Calculated properties

Y2ScAlN4 in No. 12 was studied in PET-OMat-S+D3(BJ) (machine-learned potential) (remark: without LO-TO splitting), where its highest optical phonon frequency at Γ equals 622 cm⁻¹.
Within PET-OMAD-S+D3(BJ) (machine-learned potential), C17H22B10 in No. 2 (under 0.5 GPa) is found to have a frequency of the lowest Γ-point optical mode (negative values denote imaginary frequencies) of 44.83 cm⁻¹.
Within PBEsol, FeCo3Ni2 in No. 38 is found to have a mean density of states in a window of roughly ±0.2 eV centred on E_F of 1.036 states/eV per atom, a DOS spin polarization near E_F of -60.67 % and a maximum spin magnetic moment on a single atom of 2.388 Bohr magnetons.
NbPt2Se6 in No. 12 was studied in r2SCAN+D3(BJ), where its calculated band gap equals 0.00 eV.
Ru2Rh3Ag3 in No. 25 was studied in SevenNet-l3i5 (machine-learned potential), where its G_H equals 32.69 GPa, its Hill-averaged Young's modulus equals 91.86 GPa, its Poisson's ratio (Hill) equals 0.405, its longitudinal sound velocity v_l (polycrystalline) equals 4.270 km/s, its S-wave velocity of the polycrystalline material equals 1.707 km/s and its Debye characteristic temperature from elastic data equals 231.2 K.
Sc4As2PSe in No. 123 was studied in r²SCAN, where its elastic modulus C33 equals 213.8 GPa, its elastic modulus C44 equals 53.05 GPa, its Poisson's ratio (Hill) equals 0.222, its longitudinal sound velocity v_l (polycrystalline) equals 6.321 km/s, its S-wave velocity of the polycrystalline material equals 3.779 km/s and its Debye characteristic temperature from elastic data equals 458.9 K.
La4NiO8 in No. 65 (-1% uniaxial deformation along [001]) was studied in PET-OMat-S (machine-learned potential), where its mean atomic volume equals 13.9 Å³/atom.
Within r²SCAN, Cd2CoPtN in No. 123 is found to have a mean density of states in a window of roughly ±0.2 eV centred on E_F of 0.399 states/eV per atom, an elastic modulus C11 of 168.9 GPa, an elastic modulus C12 of 76.84 GPa, an elastic modulus C13 of 97.94 GPa, an elastic modulus C33 of 428.9 GPa and an elastic modulus C44 of 36.15 GPa.
Tl3SbF6 in R3 was studied in SevenNet-l3i5 (machine-learned potential), where its mean atomic volume equals 22.1 Å³/atom.
Within HSE12s, In2AgSb in No. 38 (constrained to the In2AuSb lattice) is found to have a calculated band gap of 0.00 eV.
Within vdW-DF2, Lu in P63/mmc (-1.5% uniaxial strain along [11-20]) (remark: without LO-TO splitting) is found to have a highest optical phonon frequency at Γ of 115 cm⁻¹.
Within HSE06, Hf3Cr2C4N in No. 160 is found to have a maximum spin magnetic moment on a single atom of 2.478 Bohr magnetons.
RuNi3 in Pm-3m (on the lattice of RuPd3) was studied in rSCAN, where its calculated band gap equals 0.00 eV.
MgHg3S2Se2 in R3m (-1% biaxial strain in the (0001) plane) was studied in HSE06, where its calculated band gap equals 0.51 eV.
Within HSE06, CaV4O10 in No. 25 (spin-polarized, FM) is found to have a maximum spin magnetic moment on a single atom of 0.987 Bohr magnetons.
Within SevenNet-0 (machine-learned potential), NbNi3 in No. 166 is found to have a frequency of the lowest Γ-point optical mode (negative values denote imaginary frequencies) of 90.42 cm⁻¹.
Within PBEsol, BeCdSi2As4 in No. 82 (remark: without LO-TO splitting) is found to have a highest optical phonon frequency at Γ of 479 cm⁻¹.
In4GaSb2As3 in Cm (-1% biaxial strain in the (100) plane) was studied in HSE06, where its calculated minimum direct band gap equals 0.222 eV.
Within PBEsol, USb2 (uranium diantimonide) in No. 129 (remark: not the ground state) is found to have a theoretical density of 10.39 g cm⁻³, a mean nearest-neighbour distance of 3.049 Å, a unit-cell parameter a of 4.250 Å, a cell parameter along the c axis of 8.523 Å and a shortest U–X distance (X any atom) of 3.071 Å. When it is measured, the density is 10.04 g/cm³ (tetragonal) and a = 4.272, c = 8.741 Å (X-ray powder diffraction).
IrCoNi2Al4 in No. 107 was studied in HSE06, where its mean atomic volume equals 12.1 Å³/atom.
VNi7 in No. 225 ((001)-plane biaxial strain: +1%) was studied in LDA (remark: doubtful), where its mean atomic volume equals 10.3 Å³/atom.
HfSe2 (hafnium(IV) selenide) in No. 29 was studied in BLYP, where its orientationally averaged effective hole mass (harmonic average) equals 0.284 m_e.
CdMg3S4 in No. 25 was studied in HLE17, where its strong-absorption edge at α = 10 × 10⁴ cm⁻¹ equals 4.433 eV, its reflectivity at 589 nm equals 11.40 %, its real part of the complex refractive index at 589 nm equals 2.020, its extinction coefficient at 589 nm equals 0.000, its real part of the complex refractive index at 193 nm equals 2.597 and its extinction coefficient at 193 nm equals 0.732.
Sr2PdH4 in I4/mmm was studied in SevenNet-l3i5+D3(BJ) (machine-learned potential), where its mean atomic volume equals 14.3 Å³/atom.